Calculated properties

AlIn3P3As (#160)
functional: PET-OMAD-S (machine-learned potential)
lattice thermal conductivity (κxx + κyy + κzz)/3 at 300 K: 20.13 W/m·K
κph(300 K) perpendicular to the c axis: 19.12 W/m·K
phonon thermal conductivity along the c-axis at 300 K: 22.14 W/m·K
κl,avg (300 K, no isotope scattering): 20.18 W/m·K

CuAu-ordered AlGaN2
functional: PET-OMat-S (machine-learned potential)
lattice thermal conductivity (κxx + κyy + κzz)/3 at 300 K: 124.4 W/m·K
κph(300 K) perpendicular to the c axis: 138.8 W/m·K
phonon thermal conductivity along the c-axis at 300 K: 95.49 W/m·K
κl,avg (300 K, no isotope scattering): 132.5 W/m·K

zinc-blende boron arsenide, +1% [001] uniaxial strain
functional: DFT (PBEsol)
lattice thermal conductivity (κxx + κyy + κzz)/3 at 300 K: 1184 W/m·K
κph(300 K) perpendicular to the c axis: 1185 W/m·K
phonon thermal conductivity along the c-axis at 300 K: 1183 W/m·K
κl,avg (300 K, no isotope scattering): 1362 W/m·K
lab value: unstrained BAs (F-43m): thermal conductivity = 1200 W/(m K) (300 K); unstrained BAs (zincblende, F-43m): thermal conductivity = 1260 W/(m K) (single crystal, 298 K, isotopically pure 10B, highest of many spots, time-domain thermoreflectance), thermal conductivity = 1300 W/(m K) (single crystal, 298 K, nearly defect-free)

2H-WTe2 (P63/mmc)
functional: r²SCAN+rVV10
lattice thermal conductivity (κxx + κyy + κzz)/3 at 300 K: 18.22 W/m·K
κph(300 K) perpendicular to the c axis: 26.17 W/m·K
κl,avg (300 K, no isotope scattering): 18.80 W/m·K

cubic barium fluoride, -2% biaxial strain parallel to (001)
functional: PET-OMAD-S (machine-learned potential)
lattice thermal conductivity (κxx + κyy + κzz)/3 at 300 K: 7.002 W/m·K
κph(300 K) perpendicular to the c axis: 6.944 W/m·K
phonon thermal conductivity along the c-axis at 300 K: 7.116 W/m·K
κl,avg (300 K, no isotope scattering): 7.020 W/m·K
lab value: unstrained BaF2 (Fm-3m): thermal conductivity = 0.109 W/(cm K) (single crystal, 305 K); unstrained BaF2 (fluorite, Fm-3m): thermal conductivity = 12 W/(m K) (300 K)

stannite copper magnesium tin selenide
functional: DFT (PBEsol)
remark: doubtful
lattice thermal conductivity (κxx + κyy + κzz)/3 at 300 K: 4.454 W/m·K
κph(300 K) perpendicular to the c axis: 4.718 W/m·K
phonon thermal conductivity along the c-axis at 300 K: 3.924 W/m·K
κl,avg (300 K, no isotope scattering): 4.508 W/m·K

HgMgLi2Sb2 (#115)
functional: DFT (r2SCAN)
lattice thermal conductivity (κxx + κyy + κzz)/3 at 300 K: 1.463 W/m·K
κph(300 K) perpendicular to the c axis: 1.603 W/m·K
phonon thermal conductivity along the c-axis at 300 K: 1.181 W/m·K
κl,avg (300 K, no isotope scattering): 1.478 W/m·K

Al2GaInP4 (#25)
functional: PET-MAD-S 1.6 (machine-learned potential)
lattice thermal conductivity (κxx + κyy + κzz)/3 at 300 K: 29.38 W/m·K
κl,avg (300 K, no isotope scattering): 29.66 W/m·K

TiHfSi2O8 (#119)
functional: DFT (PBEsol)
lattice thermal conductivity (κxx + κyy + κzz)/3 at 300 K: 10.40 W/m·K
κph(300 K) perpendicular to the c axis: 10.62 W/m·K
phonon thermal conductivity along the c-axis at 300 K: 9.970 W/m·K
κl,avg (300 K, no isotope scattering): 10.45 W/m·K

Zn3Mg2S4Se (#160)
functional: DFT (r2SCAN)
remark: doubtful
lattice thermal conductivity (κxx + κyy + κzz)/3 at 300 K: 12.77 W/m·K
phonon thermal conductivity along the c-axis at 300 K: 6.811 W/m·K
κl,avg (300 K, no isotope scattering): 13.41 W/m·K

Cu2ZnSnS4 (copper zinc tin sulfide) (#111)
functional: PET-OMat-S (machine-learned potential)
lattice thermal conductivity (κxx + κyy + κzz)/3 at 300 K: 8.068 W/m·K
κph(300 K) perpendicular to the c axis: 8.348 W/m·K
phonon thermal conductivity along the c-axis at 300 K: 7.506 W/m·K
κl,avg (300 K, no isotope scattering): 8.177 W/m·K
lab value: Cu2ZnSnS4 (I-4): thermal conductivity = 5.1 W/(m K) (single crystal, 295 K, 3-omega method)

AlB2N2P (#119), at 5 gigapascals
functional: PET-OMat-S (machine-learned potential)
lattice thermal conductivity (κxx + κyy + κzz)/3 at 300 K: 64.54 W/m·K
κph(300 K) perpendicular to the c axis: 69.44 W/m·K
phonon thermal conductivity along the c-axis at 300 K: 54.73 W/m·K
κl,avg (300 K, no isotope scattering): 66.20 W/m·K

Ga2SiS (#122)
functional: DFT (r2SCAN)
remark: doubtful: two programs disagree under PBEsol
lattice thermal conductivity (κxx + κyy + κzz)/3 at 300 K: 13.46 W/m·K
κph(300 K) perpendicular to the c axis: 13.51 W/m·K
phonon thermal conductivity along the c-axis at 300 K: 13.35 W/m·K
κl,avg (300 K, no isotope scattering): 13.67 W/m·K

GaAlSb2 (#160), superlattice period 4 + 4
functional: PET-MAD-S 1.6 (machine-learned potential)
lattice thermal conductivity (κxx + κyy + κzz)/3 at 300 K: 32.55 W/m·K
κph(300 K) perpendicular to the c axis: 35.42 W/m·K
phonon thermal conductivity along the c-axis at 300 K: 26.81 W/m·K
κl,avg (300 K, no isotope scattering): 33.13 W/m·K

AlB2As3 (#119)
functional: PET-OMat-S (machine-learned potential)
lattice thermal conductivity (κxx + κyy + κzz)/3 at 300 K: 84.96 W/m·K
κph(300 K) perpendicular to the c axis: 100.2 W/m·K
phonon thermal conductivity along the c-axis at 300 K: 54.55 W/m·K
κl,avg (300 K, no isotope scattering): 86.69 W/m·K

Cd3MgO4 (#115)
functional: PET-OMAD-S (machine-learned potential)
lattice thermal conductivity (κxx + κyy + κzz)/3 at 300 K: 10.28 W/m·K
κph(300 K) perpendicular to the c axis: 12.24 W/m·K
phonon thermal conductivity along the c-axis at 300 K: 6.359 W/m·K
κl,avg (300 K, no isotope scattering): 10.63 W/m·K

InAl3As4 (P-43m), -1.6% uniaxial strain along [001]
functional: PET-MAD-S 1.6 (machine-learned potential)
lattice thermal conductivity (κxx + κyy + κzz)/3 at 300 K: 27.94 W/m·K
κph(300 K) perpendicular to the c axis: 28.36 W/m·K
phonon thermal conductivity along the c-axis at 300 K: 27.11 W/m·K
κl,avg (300 K, no isotope scattering): 28.01 W/m·K

AgIn2BiS2 (I-4m2)
functional: DFT (r2SCAN)
remark: metallic, and in good metals electrons carry most of the heat; the lattice part leaves out scattering by electrons, so may be too high
lattice thermal conductivity (κxx + κyy + κzz)/3 at 300 K: 0.910 W/m·K
κph(300 K) perpendicular to the c axis: 1.125 W/m·K
κl,avg (300 K, no isotope scattering): 0.911 W/m·K

NiLaSb (#216)
functional: PET-OMat-S (machine-learned potential)
remark: doubtful
lattice thermal conductivity (κxx + κyy + κzz)/3 at 300 K: 1.720 W/m·K
κl,avg (300 K, no isotope scattering): 1.726 W/m·K

Zn2CdS3 (#186)
functional: PET-OMat-S+D3(BJ) (machine-learned potential)
lattice thermal conductivity (κxx + κyy + κzz)/3 at 300 K: 9.357 W/m·K
κph(300 K) perpendicular to the c axis: 9.688 W/m·K
phonon thermal conductivity along the c-axis at 300 K: 8.696 W/m·K
κl,avg (300 K, no isotope scattering): 9.914 W/m·K

AlN (P42/mnm), +1% biaxial strain in the (110) plane
functional: PET-MAD-S 1.6+D3(BJ) (machine-learned potential)
lattice thermal conductivity (κxx + κyy + κzz)/3 at 300 K: 199.6 W/m·K
κph(300 K) perpendicular to the c axis: 170.3 W/m·K
phonon thermal conductivity along the c-axis at 300 K: 258.1 W/m·K
κl,avg (300 K, no isotope scattering): 199.8 W/m·K
lab value: unstrained AlN (2H, P63mc): thermal conductivity = 2.85 W/(cm K); unstrained AlN (P63mc): thermal conductivity = 180 W/(m K) (ceramic, sintered); unstrained AlN (wurtzite, P63mc): thermal conductivity = 180 W/(m K) (ceramic)

InSb (indium(III) antimonide), -1.2% [001] uniaxial strain
functional: DFT (PBEsol)
lattice thermal conductivity (κxx + κyy + κzz)/3 at 300 K: 13.97 W/m·K
κph(300 K) perpendicular to the c axis: 14.08 W/m·K
phonon thermal conductivity along the c-axis at 300 K: 13.74 W/m·K
κl,avg (300 K, no isotope scattering): 14.06 W/m·K
lab value: InSb (F-43m): thermal conductivity = 18 W/(m K) (1e+17 carriers per cm³, 273 K, n-type); unstrained InSb (F-43m): thermal conductivity = 0.166 W/(cm K) (298 K); unstrained InSb (zincblende, F-43m): thermal conductivity = 17 W/(m K) (298 K)

Mg3ZnO4 (R-3m), +1.6% uniaxial strain along [1-100]
functional: DFT (r2SCAN)
lattice thermal conductivity (κxx + κyy + κzz)/3 at 300 K: 11.68 W/m·K
κph(300 K) perpendicular to the c axis: 14.47 W/m·K
phonon thermal conductivity along the c-axis at 300 K: 6.103 W/m·K
κl,avg (300 K, no isotope scattering): 12.18 W/m·K

YScV2O8 (I-4m2)
functional: PET-OMAD-S (machine-learned potential)
lattice thermal conductivity (κxx + κyy + κzz)/3 at 300 K: 2.909 W/m·K
κph(300 K) perpendicular to the c axis: 2.549 W/m·K
phonon thermal conductivity along the c-axis at 300 K: 3.628 W/m·K
κl,avg (300 K, no isotope scattering): 2.912 W/m·K

ZnSiO3 (R3c)
functional: DFT (PBEsol)
remark: doubtful
lattice thermal conductivity (κxx + κyy + κzz)/3 at 300 K: 10.45 W/m·K
phonon thermal conductivity along the c-axis at 300 K: 10.73 W/m·K
κl,avg (300 K, no isotope scattering): 10.65 W/m·K

ZnMgO2 (#123), superlattice period 1 + 1
functional: DFT (PBEsol)
lattice thermal conductivity (κxx + κyy + κzz)/3 at 300 K: 17.88 W/m·K
κph(300 K) perpendicular to the c axis: 17.95 W/m·K
κl,avg (300 K, no isotope scattering): 18.34 W/m·K

GaAl2PSb2 (P3m1), +1.2% biaxial strain in the (0001) plane
functional: PET-OMAD-S (machine-learned potential)
lattice thermal conductivity (κxx + κyy + κzz)/3 at 300 K: 14.25 W/m·K
κph(300 K) perpendicular to the c axis: 14.55 W/m·K
phonon thermal conductivity along the c-axis at 300 K: 13.65 W/m·K
κl,avg (300 K, no isotope scattering): 14.47 W/m·K

NaRbTa2S4 (P-3m1)
functional: DFT (r2SCAN)
lattice thermal conductivity (κxx + κyy + κzz)/3 at 300 K: 14.19 W/m·K
κph(300 K) perpendicular to the c axis: 19.59 W/m·K
κl,avg (300 K, no isotope scattering): 14.53 W/m·K

Al2GaN3 (#186)
functional: PET-OMat-S (machine-learned potential)
lattice thermal conductivity (κxx + κyy + κzz)/3 at 300 K: 137.8 W/m·K
κph(300 K) perpendicular to the c axis: 161.0 W/m·K
phonon thermal conductivity along the c-axis at 300 K: 91.33 W/m·K
κl,avg (300 K, no isotope scattering): 144.5 W/m·K

half-Heusler RuVSb
functional: PET-OMat-S (machine-learned potential)
lattice thermal conductivity (κxx + κyy + κzz)/3 at 300 K: 12.77 W/m·K
κl,avg (300 K, no isotope scattering): 13.05 W/m·K

wurtzite gallium(III) arsenide, -0.5% biaxial strain parallel to (11-20)
functional: DFT (PBEsol)
remark: doubtful: two programs disagree under PBEsol
lattice thermal conductivity (κxx + κyy + κzz)/3 at 300 K: 33.03 W/m·K
phonon thermal conductivity along the c-axis at 300 K: 33.74 W/m·K
κl,avg (300 K, no isotope scattering): 33.60 W/m·K
lab value: unstrained GaAs (F-43m): thermal conductivity = 0.46 W/(cm K), or 46 W/(m K) (300 K)

Al2GaPAs2 (#156)
functional: PET-OMAD-S (machine-learned potential)
lattice thermal conductivity (κxx + κyy + κzz)/3 at 300 K: 28.42 W/m·K
κph(300 K) perpendicular to the c axis: 32.11 W/m·K
phonon thermal conductivity along the c-axis at 300 K: 21.05 W/m·K
κl,avg (300 K, no isotope scattering): 28.69 W/m·K